DFT results

We ran GGA-PBEsol on SnAuZnLi (F4̄3m) and found that its volume is 17.2 Å³/atom.

When c-BN is calculated with r2SCAN+D3(BJ), the static dielectric constant is 6.9. Experiment gives it a static permittivity of 7.1 (300 K, infrared reflectivity).

We ran revTPSS on Nb₂Ta₂CN₃ (I4/mmm) and found that its density of states within about 0.2 eV of the Fermi level is 0.457 states/eV per atom.

We ran LDA on Zn₂MgO₃ (C2/m) (-0.8% uniaxial deformation along [100]) and found that its energy relative to the unstrained cell is 0.448 meV/atom and its uniaxial stress, positive in tension is -1.924 GPa.

We ran GGA-PBE on ordered Ge₀.₅Si₀.₅O₂ (Cmmm) (+1% uniaxial deformation along [100]) and found that its calculated smallest direct gap is 2.650 eV.

When Ag2Au7Sn2Bi (P3m1) is calculated with GGA-PBE, the density of states within about 0.4 eV of the Fermi level is 0.274 states/eV per atom.

We ran PET-OMat-S (machine-learned potential) on HfS₂ (P2₁/c) and found that its energy relative to the P42/nmc structure is -163.2 meV/atom.

We ran SevenNet-l3i5 (machine-learned potential) on TiHfSi₂O₈ (I4̄m2) and found that its volume is 10.5 Å³/atom.

We ran LDA on CuAu-ordered InAgSe₂ (+3% equibiaxial strain in (110), other strain components zero) and found that its energy relative to the unstrained cell is 17.28 meV/atom and its mean in-plane stress, positive in tension is 3.320 GPa.

When CoZrAs (P4̄2m) is calculated with GGA-PBE, the density of states within about 0.4 eV of the Fermi level is 0.551 states/eV per atom and the energy relative to the F-43m order is 408.6 meV/atom.

We ran r²SCAN on Pt₃Ir₃Ta₂B₂ (P4mm) and found that its formation energy is -0.30 eV/atom.

When a 2D sheet of ordered MoSe₀.₅Te₁.₅ (in-plane uniaxial ε = +1%, ⊥ shortest lattice translation, other dimensions kept constant) is calculated with HSE (remark: doubtful), the ionization energy is 5.18 eV.

We ran GGA-PBEsol on Fe₃Mn (P4/mmm) (biaxial ε∥ = +1%, (100) plane) and found that its volume is 10.8 Å³/atom.

When BiCs₃ (Fm3̄m) is calculated with GGA-PBEsol, the formation energy is -0.38 eV/atom.

We ran GW (G₀W₀@PBE) on PbGeC2 (P-4m2) and found that its calculated band gap is 0.94 eV.

When ordered GaP₀.₂₅As₀.₇₅ (Pmm2) (same cell size and shape as Al₄PAs₃) is calculated with GGA-PBE, the mean distance to the nearest neighbour is 2.435 Å and the mean distance from the Ga site to its 4 nearest neighbours is 2.458 Å.

We ran r²SCAN on CoNd₂O₄ (Fmmm) (remark: not the ground state) and found that its net magnetic moment is 0.00 μB/atom.

When TiTeO4 (Cmmm) is calculated with GGA-PBE (remark: without LO-TO splitting), the highest zone-center phonon frequency is 647 cm-1.

When Mo (Fm-3m) is calculated with r2SCAN+rVV10, the volume is 15.8 Å³/atom. In the lab, Mo (Im-3m) shows a volume of 15.58 Å³/atom (diffraction).

When NbTaLi₂O₆ (R3) (at 6 GPa) is calculated with GGA-PBE (remark: doubtful: the result may have an error that comes from the set-up or the analysis), the mean electron effective mass is 1.46 m_e.

When GaSbSe2Te (R3m) is calculated with PET-MAD-S 1.6+D3(BJ) (machine-learned potential), the volume is 25.6 Å³/atom.

When ordered Hf₀.₂₅Ti₀.₇₅O₂ (Immm) is calculated with AM05 (remark: doubtful), the mean electron effective mass is 0.97 m_e.

We ran GGA-PBE on Ag₃Ni (Pm3̄m) and found that its density is 9.903 g/cm³, its mean distance to the nearest neighbour is 2.830 Å, its lattice constant a is 4.002 Å and its mean distance from the Ag site to its 12 nearest neighbours is 2.830 Å.

We ran GGA-PBEsol on a 2D sheet of MgSn₃O₄ (remark: doubtful) and found that its electron affinity is 2.15 eV.